First-principles data

Q: What does DFT (PBEsol) give for the point defect N_S (next to 2 Ag and 2 Ga) in monoclinic AgGa2IS3 [Cm] (substitution level 1/15) (remark: doubtful: it relaxed to a cell whose proportions differ from the given one's by over 8%)?
A: The computed maximum bandgap in the neighbourhood of the Fermi energy is 0.886 eV and the computed energy gap between occupied and unoccupied states is 0.000 eV.

Task: estimate the DFT (PBEsol) result for the (11-20) rhombohedral Co2Si3V surface [R3m] (t_film = 7.5 Å).
Answer: workfunction 4.77 eV

Q: What does DFT (PBEsol) give for monoclinic Ag6Ni3Sb2 [C2/m]?
A: The DOS within ~0.4 eV of EF is 0.537 states/eV per atom.

Task: estimate the r²SCAN+rVV10 result for the point defect V_Mg[0] (next to 3 S and 1 Se) in monoclinic ordered Mg0.5Cd0.5S0.75Se0.25 [Cm] (32 atoms per supercell, pure elements as reference) (remark: doubtful: it includes the strain energy of another functional's geometry).
Answer: ΔEf 5.89 eV

Q: What does PBEsol+D3(BJ) give for the (100) orthorhombic BrO4Rb surface [Pnma] (t_film = 4.7 Å)?
A: The VBM depth below vacuum is 7.48 eV.

Task: estimate the HSE12 result for a neutral vanadium antisite on the manganese site in triclinic Mn2O7V2 [P-1] (simulation box of 66 atoms) (remark: doubtful).
Answer: computed maximum bandgap in the neighbourhood of the Fermi energy 1.658 eV
Experimentally, undoped Mn2O7V2 (beta, monoclinic thortveitite-like, C2/m) has a band gap of 1.75 eV (powder, UV-vis diffuse reflectance).

Task: estimate the DD-r²SCANH result for the point defect S_O in cubic BaO3Sn (16.7% S doping).
Answer: computed maximum bandgap in the neighbourhood of the Fermi energy 2.107 eV and computed energy gap between occupied and unoccupied states 2.107 eV
When undoped BaO3Sn (cubic perovskite, Pm-3m) is measured, the band gap is 2.99 eV (single crystal, 300 K, optical absorption).

Task: estimate the HSE06 hybrid DFT result for rhombohedral Ga2O3 [R3m].
Answer: computed maximum bandgap in the neighbourhood of the Fermi energy 3.712 eV and computed energy gap between occupied and unoccupied states 3.712 eV
Measurements on Ga2O3 (monoclinic, C2/m) find a band gap of 4.9 eV.

Task: estimate the v2-sregTM result for a (10-10)-oriented film of AuCa6Sb2 (about 14 Å thick, orientation given in the ordered crystal's axes, with strontium in place of the outermost calcium).
Answer: computed energy band gap 0.00 eV

Q: What does HSE06 hybrid DFT give for the (11-20) trigonal Ag2BiPSr2 surface [P3m1] (t_film = 4.6 Å)?
A: The computed lowest direct bandgap is 1.133 eV.

Q: What does HSE06 hybrid DFT give for a neutral Si vacancy (4-fold site) in Y2Ni4AlSi3 [P-4m2] (30-atom cell)?
A: The DOS within ~0.4 eV of EF is 0.494 states/eV per atom.

Task: estimate the r2SCAN meta-GGA result for orthorhombic Gd2O5Zr [Cmcm] (remark: doubtful: it includes the strain energy of another functional's geometry).
Answer: formation energy per atom -3.75 eV atom⁻¹

Task: estimate the PET-OMat-S (machine-learned potential) result for TiCoGe [Pnma].
Answer: θD from the mean sound velocity 442.6 K

Q: What does HSE06 hybrid DFT give for rhombohedral GaRuSr2 [R3m]?
A: The C33 is 26.43 GPa, the C44 is 3.43 GPa and the ν_VRH is 0.341.

Task: estimate the DFT-LDA result for the (001) tetragonal AlMo4S8 surface [I-4m2] (t_film = 9.7 Å).
Answer: total magnetic moment per atom 0.00 μB/atom

Task: estimate the DFT-LDA result for the (100) tetragonal CeGeTi surface [P4/nmm] (t_film = 10.0 Å).
Answer: total magnetic moment per atom 0.18 μB/atom

Q: What does DFT (PBEsol) give for the (11-20) hexagonal C2InSiZr4 surface [P-6m2] (t_film = 8.3 Å)?
A: The surface formation energy is 2.11 J m-2.

Task: estimate the HSE06 hybrid DFT result for the point defect Nb_Ta in tetragonal ordered Hf0.5Zr0.5TaGe [I4mm] (substitution level 1/10).
Answer: substitutional energy -0.20 eV

Task: estimate the rVV10 result for Ga3SeS2 [Cm].
Answer: hole effective mass mh* harmonically averaged over directions 0.256 m_e, GH 18.64 GPa, modulus of elasticity (Hill average) 47.17 GPa and ν_VRH 0.265

Q: What does WC give for tetragonal BaIn2Y [P4/mmm]?
A: The DOS within ~0.2 eV of EF is 0.720 states/eV per atom and the average vF is 4.207 10⁵ m/s.

Q: What does r²SCAN+D3(BJ) give for monoclinic ordered Hf0.5Zr0.5S1.5Se0.5 [C2/m]?
A: The formation energy per atom is -1.80 eV atom⁻¹.

Q: What does EAM (force field) give for the (110) orthorhombic MoPt2 surface [Immm] (t_film = 13.5 Å)?
A: The surface formation energy is 2.05 J m-2.

Task: estimate the SG4 result for the (101) tetragonal Nb5Se4 surface [I4/m] (t_film = 12.9 Å).
Answer: workfunction 3.67 eV

Task: estimate the DFT (PBEsol) result for the point defect Se_S[0] in a sheet of CdPb3SSe3 (simulation box of 32 atoms) (remark: doubtful).
Answer: electron affinity 3.58 eV